DFT-HSE06 run on In2SbP [I-42d] finished: calculated band gap E_g = 0.70 eV
HSE06+D3 run on NaSnI3 [Cmc21] finished: highest Γ-point phonon frequency without LO–TO splitting (HSE06) = 174 1/cm, HSE06-calculated ratio of the strongest infrared line's strength to the summed strength of all lines = 21 %, maximum IR mode intensity calculated with HSE06 = 133 km/mol per formula unit, HSE06 total integrated infrared absorption intensity per unit volume = 3.53 km/mol per Å³
BSE on r2SCAN run on H-lanthanum orthoborate [P21/m] finished: oxygen K-edge XANES linear dichroic signal = 2.52 Mb, Bethe-Salpeter exciton binding energy E_b of the first O 1s absorption peak = 1.1 eV
r2SCAN, for the best-conducting or the mean polarisation run on BaNb4O6 [P4/mmm] (remark: above a zero of ε1 at 0.85 eV that is too damped to count) finished: energy of the lowest-lying plasmon mode for the most conducting or the mean polarization = 13.38 eV
r2SCAN+rVV10 run on Ba3Bi5 [Fdd2] finished: volume per atom = 38.8 A^3/atom
DFT-HSE06 run on NaGdTi2O6 [Pmn21] finished: calculated band gap E_g = 3.99 eV
r2SCAN+U run on monoclinic Gd2MoO6 finished: formation energy = -3.12 eV atom⁻¹
DFT-r2SCAN run on Hf2Zr2O [P-3m1] finished: formation energy = -1.11 eV atom⁻¹
r2SCAN+rVV10 run on KNbWO6 [Ima2] finished: calculated band gap E_g = 3.67 eV
DFT-r2SCAN run on LaYO3 (lanthanum yttriate) [P3m1] finished: density ρ = 6.10 g/cm^3, energy above the convex hull of competing phases = 58 meV/atom, cohesive energy (E_coh) = 7.03 eV atom⁻¹
DFT-r2SCAN run on SrLa4Ni6In11 [Cmmm] finished: ρ_ph(300 K) along the best-conducting direction (r2SCAN, SOC-corrected where applicable) = 24.57 micro-ohm cm
the Wannier-Mott model (on r2SCAN's masses and permittivity) run on rock-salt YN [Fm-3m] finished: exciton binding energy in the hydrogenic Wannier model = 0.020 eV, Wannier-Mott exciton radius = 38.5 angstrom
DFT-r2SCAN run on HfTi2C [C2/m] finished: magnetization M = 0.00 μB per atom
TASK run on Ga2AlAsTe3 [P1] finished: calculated band gap E_g = 1.82 eV
r2SCAN+DMFT at 600 K with a fixed double counting run on CuPtO2 [Pmmm], double counting: fixed, bands: r2scan, kelvin: 600 (remark: with mostly assumed scattering) finished: electronic contribution to the thermal conductivity of the paramagnetic phase at 600 K (DMFT) = 35.1 W m-1 K-1
r2SCAN+rVV10 run on Bi4InSe7 [P-3m1] finished: ρλ = 43.7 10⁻¹⁶ Ω m², best-axis resistivity scaling figure of merit ρ_0 × λ = 31.8 10⁻¹⁶ Ω m², resistivity–mean free path product along the least favorable axis = 174.5 10⁻¹⁶ Ω m², current spin polarization P (majority minus minority) = 0.00 %
r2SCAN+rVV10 run on WRu3 (0001) [P63/mmc] finished: specific surface energy = 2.99 J/m2
DFT-HSE06 run on KCuTe [P63/mmc] finished: calculated band gap E_g = 1.61 eV
DFT-r2SCAN run on L21 Fe2MnSi finished: volume per atom = 10.8 A^3/atom; vs experimental value: volume 10.92 Å³/atom (diffraction)
DFT-r2SCAN run on CaZnTeS [R3m] finished: magnetization M = 0.00 μB per atom
AMSET (on r2SCAN's bands) run on SnS2 (tin(IV) sulfide) [P21/c] finished: photodiode electron mobility μ_n = 40.0 cm2/V·s, mobility μ_p of holes in the photodiode material = 1.1 cm2/V·s
G₀W₀@r2SCAN run on Y2TiNi3 [R-3m] finished: G0W0 electron lifetime at 2 eV = 3.6 fs, G₀W₀ IMFP for 2 eV electrons = 0.9 nm, G₀W₀ IMFP for 5 eV electrons = 0.5 nm, G0W0 quasiparticle lifetime of holes 2 eV below the Fermi level = 5.4 fs, inelastic scattering length of holes at 2 eV in the G0W0 approximation = 0.8 nm
isotropic Eliashberg theory in r2SCAN run on DyPdZn [P-62m] finished: superconducting transition temperature from isotropic Eliashberg theory = 2.4 K
DFT-r2SCAN run on BaSeF [Cmce] finished: density ρ = 5.08 g/cm^3, energy above the convex hull of competing phases = 17 meV/atom, cohesive energy (E_coh) = 4.71 eV atom⁻¹